1. Li4Al3NbO8 [P63/mmc]: r²SCAN volume 8 Å³/atom
2. LiSc<sub>7</sub>B<sub>8</sub>O<sub>4</sub> [P-3m1, trigonal]: r²SCAN volume 10 Å³/atom
3. Sc<sub>2</sub>ZnC<sub>2</sub> [I4/mmm, tetragonal]: HSE06 volume 14 Å³/atom
4. La<sub>2</sub>TiO<sub>5</sub> [P2<sub>1</sub>/c, monoclinic]: PBEsol volume 15 Å³/atom; vs experiment: La2TiO5 (Pnma): volume 15.32 Å³/atom (diffraction)